Calculated properties

Q: What does LDA give for rhombohedral Sc2BiTiO6 (No. 155)?
A: The total magnetic moment per atom is 0.0 Bohr magnetons per atom.

Task: estimate the PBE result for cubic Pd2HoCa (No. 225) ((001)-plane biaxial strain: -1.5%) (remark: not the ground state).
Answer: total magnetic moment per atom 0.9 Bohr magnetons per atom

Q: What does PBE give for L10 PtCo?
A: The total magnetic moment per atom is 1.1 Bohr magnetons per atom.
When PtCo (P4/mmm) is measured, the net moment is 1.2 μB/atom.

Task: estimate the SCAN result for CrAs (Pnma) (-2.4% biaxial strain in the (100) plane).
Answer: total magnetic moment per atom 1.4 Bohr magnetons per atom
Experimentally, CrAs (zincblende, F-43m) has a saturation moment per atom of 1.5 μB (film, 300 K, epitaxial on GaAs(001), field in plane, SQUID magnetometry).

Task: estimate the WC result for orthorhombic NbVO4 (No. 65) ((001)-plane biaxial strain: +1%).
Answer: total magnetic moment per atom 0.3 Bohr magnetons per atom

Task: estimate the PBE0 result for orthorhombic CCoTS (No. 42).
Answer: total magnetic moment per atom 0.0 Bohr magnetons per atom

Q: What does PBE give for tetragonal gadolinium copper oxide (No. 139)?
A: The total magnetic moment per atom is 2.0 Bohr magnetons per atom.

Task: estimate the PBEsol result for tetragonal RuZrPb2O6 (No. 123) (remark: doubtful: a missing or small moment may come from starting with too little spin, or none).
Answer: total magnetic moment per atom 0.1 Bohr magnetons per atom

Q: What does PBEsol give for rhombohedral LaNd (No. 166) ((0001)-plane biaxial strain: +0.75%)?
A: The total magnetic moment per atom is 2.0 Bohr magnetons per atom.

Q: What does r2SCAN give for orthorhombic CeGd3O4 (No. 38) (at a pressure of 15 GPa)?
A: The total magnetic moment per atom is 3.2 Bohr magnetons per atom.

Task: estimate the SCAN result for monoclinic VTaS5 (No. 6).
Answer: total magnetic moment per atom 0.0 Bohr magnetons per atom

Task: estimate the PBE result for orthorhombic Ni7Ca2P4 (No. 31).
Answer: total magnetic moment per atom 0.0 Bohr magnetons per atom

Task: estimate the rev-vdW-DF2 result for hexagonal VMnN2Br2 (No. 187) (+1.5% biaxial strain parallel to (0001), zero out-of-plane strain).
Answer: total magnetic moment per atom 0.9 Bohr magnetons per atom

Q: What does LDA give for rhombohedral NbTiO4 (No. 166)?
A: The total magnetic moment per atom is 0.1 Bohr magnetons per atom.

Q: What does PBE+D3(BJ) give for trigonal PtVS2Se2 (No. 156)?
A: The total magnetic moment per atom is 0.2 Bohr magnetons per atom.

Task: estimate the r2SCAN result for trigonal SnHgEu4S6 (No. 164).
Answer: total magnetic moment per atom 2.3 Bohr magnetons per atom

Q: What does PBEsol give for hexagonal PdCeCd (No. 189)?
A: The total magnetic moment per atom is 0.2 Bohr magnetons per atom.

Q: What does PBEsol give for Mn3Co3GaGe (P4mm) (-2% uniaxial strain along [001])?
A: The total magnetic moment per atom is 1.2 Bohr magnetons per atom.

Q: What does RPBE give for MnFe3 (P4/mmm) (+2% biaxial strain in the (110) plane)?
A: The total magnetic moment per atom is 2.0 Bohr magnetons per atom.

Task: estimate the WC result for CdCoF4 (P4/mmm).
Answer: total magnetic moment per atom 0.0 Bohr magnetons per atom

Q: What does r²SCAN+D3(BJ)-ATM give for HfNbTi2O8 (Cmm2) (+3% shear strain between [100] and [001])?
A: The total magnetic moment per atom is 0.1 Bohr magnetons per atom.

Task: estimate the PBEsol result for hexagonal Zn3Mn (No. 194) (uniaxial ε_[1-100] = +2%, ε_⊥ = 0).
Answer: total magnetic moment per atom 0.7 Bohr magnetons per atom

Task: estimate the HSE06 result for tetragonal ScCuRbN2 (No. 115).
Answer: total magnetic moment per atom 0.2 Bohr magnetons per atom

Q: What does vdW-DF give for trigonal Pd3Ni2Au4Sb3 (No. 156)?
A: The total magnetic moment per atom is 0.1 Bohr magnetons per atom.